Simulation summary

* Ti5NbCo6 in C2/m, Fe substituting for Co (next to 5 Co, 2 Nb and 6 Ti), 1 in 12: DFT-r2SCAN unit-cell parameter a 7.652 Å, b-axis length 11.79 Å, unit-cell edge length c 4.055 Å, avg. dopant–NN distance (13 neighbors) 2.669 Å, change in cell volume per atom 0.051 %
* BaV3O8 in R-3, rhombohedral, Cl_{O} center (3-fold site), 1 out of 24: DFT-PBEsol unit-cell parameter a 5.051 Å, unit-cell edge length c 22.39 Å, avg. dopant–NN distance (2 neighbors) 2.407 Å, change in cell volume per atom 6.019 %
* orthorhombic platinum monosilicide in Pnma, orthorhombic, Mg_{Pt} center, 1 out of 16: DFT-r2SCAN unit-cell parameter a 5.600 Å, b-axis length 3.605 Å, unit-cell edge length c 6.006 Å, avg. dopant–NN distance (10 neighbors) 2.692 Å, change in cell volume per atom 0.547 %
* cubic palladium diselenide, Pb_{Pd} center, 6.25% Pb-doped: DFT-r2SCAN unit-cell parameter a 6.296 Å, avg. dopant–NN distance (6 neighbors) 2.972 Å, change in cell volume per atom 2.932 %
* copper(II) metasilicate (CuSiO3) in Pmma, orthorhombic, Pt_{Cu} center, 1 out of 6: r²SCAN+rVV10 (remark: not the ground state) unit-cell parameter a 8.611 Å, b-axis length 2.853 Å, unit-cell edge length c 4.705 Å, avg. dopant–NN distance (4 neighbors) 2.005 Å, change in cell volume per atom 2.988 %
* YAuBi2 in P4/mmm, tetragonal, Sn_{Bi} center, 1 out of 16: DFT-r2SCAN unit-cell parameter a 4.851 Å, unit-cell edge length c 4.357 Å, avg. dopant–NN distance (12 neighbors) 3.240 Å, change in cell volume per atom -0.341 %
* MoSi2C3 in P63mc, hexagonal, N_{C} center (next to 3 Mo and 1 Si), 1 out of 24: DFT-r2SCAN unit-cell parameter a 3.090 Å, unit-cell edge length c 16.16 Å, avg. dopant–NN distance (4 neighbors) 1.981 Å, change in cell volume per atom -0.393 %
* Co4NiSi10 in I4/mmm: DFT-r2SCAN unit-cell parameter a 3.763 Å, unit-cell edge length c 26.62 Å
* GeO, P substituting for O in a sheet, 1 in 16: DFT-r2SCAN unit-cell parameter a 2.980 Å, b-axis length 4.391 Å, height difference Δz between the highest and lowest atoms 2.831 Å, avg. dopant–NN distance (3 neighbors) 2.380 Å, relative variation of the area per atom 2.022 %
* Al5N4As in Cm, monoclinic, C_{N} center (site 1 of 2), 1 out of 12: DFT-r2SCAN unit-cell parameter a 5.602 Å, b-axis length 16.71 Å, unit-cell edge length c 3.175 Å, avg. dopant–NN distance (4 neighbors) 1.929 Å, change in cell volume per atom 1.108 %
* InNbO4 in P2/c, Gd substituting for Nb, 1 in 4: DFT-PBEsol unit-cell parameter a 4.909 Å, b-axis length 5.866 Å, unit-cell edge length c 5.234 Å, avg. dopant–NN distance (6 neighbors) 2.226 Å, change in cell volume per atom 4.287 %
* SnSb2Te4 in R-3m, Pt substituting for Sn, 1 in 4: r²SCAN+rVV10 unit-cell parameter a 4.291 Å, unit-cell edge length c 41.10 Å, avg. dopant–NN distance (6 neighbors) 2.833 Å, change in cell volume per atom -4.192 %
* BaSc2Te4 in Cmcm, Cd substituting for Sc, 1 in 8: DFT-r2SCAN unit-cell parameter a 4.384 Å, b-axis length 14.10 Å, unit-cell edge length c 14.79 Å, avg. dopant–NN distance (6 neighbors) 3.060 Å, change in cell volume per atom 0.596 %
* Sr2AuZn4Sn3 in C222, orthorhombic: DFT-r2SCAN unit-cell parameter a 6.332 Å, b-axis length 6.343 Å, unit-cell edge length c 11.47 Å
* Hf5C4N in I4/m: DFT-r2SCAN unit-cell parameter a 7.306 Å, unit-cell edge length c 4.616 Å, mass density 12.87 g cm⁻³, mean nearest-neighbour distance 2.301 Å, minimum nearest-neighbour distance 2.299 Å
* Mg3PdAl3Ge2 in P-62m, hexagonal: DFT-r2SCAN unit-cell parameter a 6.733 Å, unit-cell edge length c 4.015 Å, mass density 4.271 g cm⁻³, mean nearest-neighbour distance 2.638 Å, minimum nearest-neighbour distance 2.595 Å
* Sn5Ge11 in P1, triclinic: DFT-PBEsol unit-cell parameter a 4.201 Å, b-axis length 4.201 Å, unit-cell edge length c 27.82 Å
* Rb4HfTe4 in I-42m, tetragonal: DFT-HSE06 unit-cell parameter a 7.540 Å, unit-cell edge length c 14.79 Å
* Hf5Al11 in P4mm, tetragonal, Zn_{Al} center (site 2 of 7), 1 out of 22: DFT-r2SCAN unit-cell parameter a 4.045 Å, unit-cell edge length c 16.89 Å, avg. dopant–NN distance (12 neighbors) 2.872 Å, change in cell volume per atom -0.252 %
* RuPd7 in Fm-3m, Mo substituting for Ru, 1 in 4: DFT-PBEsol unit-cell parameter a 7.731 Å, avg. dopant–NN distance (12 neighbors) 2.719 Å, change in cell volume per atom 0.451 %
* HfPtS2Se2 in P-3m1, trigonal, Sb_{Se} center, 1 out of 8: r²SCAN+rVV10 unit-cell parameter a 3.659 Å, unit-cell edge length c 11.77 Å, avg. dopant–NN distance (3 neighbors) 2.647 Å, change in cell volume per atom 1.622 %
* Nb2Sn3S6Se4 in P1, triclinic, In_{Sn} center (next to 4 S and 2 Se), 1 out of 6: r²SCAN+D3(BJ) unit-cell parameter a 3.630 Å, b-axis length 5.963 Å, unit-cell edge length c 16.57 Å, avg. dopant–NN distance (6 neighbors) 2.668 Å, change in cell volume per atom -0.348 %
* Ba3V4O13 in C2/c, monoclinic, H_{O} center (site 1 of 7), 1 out of 26: DFT-HSE06 unit-cell parameter a 15.67 Å, b-axis length 9.097 Å, unit-cell edge length c 10.31 Å, avg. dopant–NN distance (2 neighbors) 1.792 Å, change in cell volume per atom 0.596 %
* Ti3AlN2 MAX phase, Bi_{Ti} center (6-fold site), 1 out of 24: DFT-r2SCAN unit-cell parameter a 3.016 Å, unit-cell edge length c 18.62 Å, avg. dopant–NN distance (6 neighbors) 2.336 Å, change in cell volume per atom 3.186 %
* KBOC (K3B6O10Cl) in R3m, rhombohedral: DFT-HSE06 unit-cell parameter a 10.07 Å, unit-cell edge length c 8.978 Å; vs experiment: a = 10.075, c = 8.864 Å (296 K, diffraction)
* 2H-WS2 in P63/mmc: r²SCAN+rVV10 unit-cell parameter a 3.170 Å, unit-cell edge length c 12.49 Å, mass density 7.576 g cm⁻³, mean nearest-neighbour distance 2.407 Å, mean bond length at the S site for 3-fold coordination 2.407 Å; vs experiment: a = 3.155, c = 12.35 Å (hexagonal), density = 7.5 g/cm³ (tungstenite, hexagonal, 283 K)
* ZrSnS3Se in Pmn21: HSE06+D3 unit-cell parameter a 3.684 Å, b-axis length 6.480 Å, unit-cell edge length c 12.31 Å, mass density 4.350 g cm⁻³, mean nearest-neighbour distance 2.565 Å, mean interlayer d-spacing 6.158 Å
* VRh6Al in P4/mmm, tetragonal: DFT-r2SCAN unit-cell parameter a 5.358 Å, unit-cell edge length c 3.771 Å
* Sr2NiGe in R3m: DFT-r2SCAN unit-cell parameter a 4.222 Å, unit-cell edge length c 24.62 Å
* Co4Ga3Al in P4/mmm, tetragonal, Cu_{Co} center (next to 4 Al and 4 Ga), 1 out of 16: DFT-PBEsol unit-cell parameter a 2.838 Å, unit-cell edge length c 11.42 Å, avg. dopant–NN distance (8 neighbors) 2.493 Å, change in cell volume per atom 0.886 %
* Mg6ZnAl in C2/m, monoclinic, Sn_{Zn} center, 1 out of 4: DFT-r2SCAN unit-cell parameter a 6.136 Å, b-axis length 6.160 Å, unit-cell edge length c 9.245 Å, avg. dopant–NN distance (12 neighbors) 3.062 Å, change in cell volume per atom 1.936 %
* CoFe in P-6m2, hexagonal, Ru_{Fe} center, 1 out of 18: DFT-r2SCAN unit-cell parameter a 2.481 Å, unit-cell edge length c 4.302 Å, avg. dopant–NN distance (12 neighbors) 2.564 Å, change in cell volume per atom 0.857 %